Calculated properties

At the DFT-PBEsol level, Cs3RbAu2P2 [Pm] shows a polycrystalline shear wave velocity of 1.077 km s⁻¹ and a Debye temperature derived from elastic moduli of 112.7 K. At the MACE-MPA-0 (machine-learned potential) level, awaruite (Ni3Fe) (biaxially strained by +2.4% in the (001) plane) shows a volume of 11.4 Å³ per atom. In the lab, unstrained Ni3Fe (Pm-3m) shows a volume of 11.14 Å³/atom (diffraction). According to DFT-HSE06, TiTaNbIr [F-43m] has a lowest zone-centre optic mode frequency (negative when imaginary) of 151.9 1/cm. At the r2SCAN+D3(BJ) level, niobium disulfide [P63/mmc] (in the NbSe2 lattice) (remark: without LO-TO splitting) shows a highest Γ-point phonon frequency of 384 1/cm. In experiments on unstrained NbS2 (3-layer polytype, R3m), the highest zone-centre phonon is 450 cm⁻¹ (Raman spectroscopy). At the v2-sregTM level, Ag2CdSiS4 [Pmn21] shows a computed lowest direct bandgap of 1.281 eV. When it is measured, the band gap is 2.56 eV (powder, diffuse reflectance). According to DFT-r2SCAN, Ta5Rh [P4/mmm] (biaxially strained by -2% in the (001) plane) has a D(E) averaged from about 0.2 eV below to about 0.2 eV above EF of 0.742 states/eV per atom and an avg. in-plane stress (+ = tension) of -6.069 GPa. At the DFT-HSE06 level, PtSe [P42/mmc] shows a computed band-gap energy of 1.00 eV. At the rVV10 level, tin disulfide [I4/mmm] shows a lowest zone-centre optic mode frequency (negative when imaginary) of -36.09 1/cm. At the optB88-vdW level, ordered AlP0.25As0.75 [Amm2] shows a conduction-band effective mass of 0.31 m_0. According to rVV10, Ti3SO5 [P31m] (remark: doubtful) has a conduction-band effective mass of 1.88 m_0. At the HSE06+D3 level, methane [C2/c] (at 6 GPa) shows a lowest zone-centre optic mode frequency (negative when imaginary) of 131.8 1/cm. According to BEEF-vdW, V2CAs2 [C2/m] has a volume of 15.4 Å³ per atom. According to PET-OMat-S (machine-learned potential), SrCa5Te6 [C2/m] (remark: without LO-TO splitting) has a highest Γ-point phonon frequency of 206 1/cm. According to optB86b-vdW+U, Pb2CuO2F2 [I4/mmm] (in the Ba2CuO2F2 lattice) has a D(E) averaged from about 0.2 eV below to about 0.2 eV above EF of 0.128 states/eV per atom. According to RPA@r2SCAN, CsInBiH [P3m1] has a formation enthalpy of -0.31 eV per atom. At the revPBE0 level, calcium fluoride [Fm-3m] (biaxially strained by +2% in the (110) plane) shows a computed band-gap energy of 10.28 eV. Measurements on unstrained CaF2 (Fm-3m) find a band gap of 12.0 eV. According to DFT (LDA), MgGa2HfO6 [R3] has a conduction-band effective mass of 0.37 m_0. At the DFT-PBEsol level, Ti2RuNiAl2 [P-6m2] (remark: without LO-TO splitting) shows a highest Γ-point phonon frequency of 377 1/cm. According to rVV10, Cd3Ga3Te2SeI3 [P31m] has a formation enthalpy of -0.51 eV per atom. According to PBEsol+U, MgBe2ZnSe4 [P-42m] has a computed band-gap energy of 2.62 eV. According to rMS-RPBEl, TaMo2 [P4/mmm] has a computed band-gap energy of 0.00 eV. According to DD-r2SCANH, MgCd2S3 [I-4m2] (+1.5% strain along the [001] axis, no transverse cell relaxation) has a computed band-gap energy of 3.24 eV. According to SG4, ordered In0.75Ga0.25S [R3m] (remark: doubtful: it includes the strain energy of another functional's geometry) has a formation enthalpy of -0.48 eV per atom. According to MACE-MPA-0 (machine-learned potential), RuPdSi2 [Fm-3m] has a volume of 13.3 Å³ per atom. According to DFT-r2SCAN, Zn2GaBiO6 [R3] (remark: without LO-TO splitting) has a highest Γ-point phonon frequency of 636 1/cm. At the DFT (LDA) level, ZnInAlSe3Te [P1] shows a volume of 25.5 Å³ per atom. According to HISS, KInC2O6 [R-3] (biaxially strained by +0.8% in the (0001) plane) has a computed lowest direct bandgap of 7.179 eV, a total energy per atom referenced to zero strain of 0.661 meV/atom and an avg. in-plane stress (+ = tension) of 1.015 GPa. At the r2SCAN+rVV10 level, Ra2YMoO6 [Fm-3m] (biaxially strained by -0.75% in the (001) plane) shows a D(E) averaged from about 0.2 eV below to about 0.2 eV above EF of 0.375 states/eV per atom, a total energy per atom referenced to zero strain of 1.753 meV/atom and an avg. in-plane stress (+ = tension) of -2.550 GPa. According to DFT-r2SCAN, Au2HPS4 [P1] has a low-frequency dielectric constant of 5.5. According to DFT-r2SCAN, Mg3HgS3Se [Cm] has a conduction-band effective mass of 0.22 m_0. At the DD-RSH-CAM+SOC level, Au2HgSiS2Se2 [C2] shows a computed band-gap energy of 2.53 eV. At the DFT-PBEsol level, In4NPAs2 [P-42m] shows a formation enthalpy of -0.03 eV per atom.